First-principles data

compound & symmetry & case & expt. & theory & cell volume per atom [Å³ per atom] \\
\hline
BaSrZrTiO6 & Pmmm & -1.6% uniaxial strain along [010] & - & CHGNet 0.3.0 (machine-learned potential) & 13.8 \\
PtNi7Si8 & Cm & -3% uniaxial strain along [010] & - & DFT (PBE) & 12.6 \\
YSc3InN5 & Cmcm & - & - & PET-OMat-S (machine-learned potential) & 12.5 \\
TaNbAsP & Imm2 & - & - & rev-vdW-DF2 & 16.8 \\
ZrSiO$_{4}$ & Pmn2$_{1}$ & - & ZrSiO4 (I41/amd): volume = 10.91 Å³/atom (diffraction) & SCAN & 10.2 \\
In$_{3}$B$_{3}$Sb$_{5}$As & P3m1 & - & - & PET-OMAD-S (machine-learned potential) & 22.7 \\
FePtNi$_{2}$ & Pmma & - & - & EAM (force field) & 11.7 \\
Ga2Al4PAs5 & P3m1 & - & - & GFN1-xTB (tight binding) & 22.3 \\
PbVO3 & P4mm & spins alternating (001) planes & PbVO3 (P4mm): volume = 13.53 Å³/atom (300 K, diffraction) & PBE+D3(BJ) & 13.7 \\
LaCl$_{3}$ & Fm$\bar{3}$m & - & - & DFT (r2SCAN) & 22.4 \\
TlCl & Fm-3m & - & TlCl (Pm-3m): volume = 29.68 Å³/atom (diffraction) & DFT (PBE) & 34.7 \\
B2 ScAl & - & - & - & DFT (r2SCAN) & 19.1 \\
Pt$_{2}$Al$_{3}$ & P$\bar{3}$m1 & (0001) plane strained biaxially by -0.8% & - & optB86b-vdW & 16.0 \\
Hf$_{2}$TiN$_{3}$ & P$\bar{3}$m1 & (0001) plane strained biaxially by -3% & - & DFT (PBEsol) & 10.4 \\
LaYAl$_{2}$O$_{6}$ & I$\bar{4}$2m & - & - & DFT (PBE) & 10.8 \\
WAs$_{2}$ & P6$_{2}$22 & - & - & SevenNet-0 (machine-learned potential) & 16.0 \\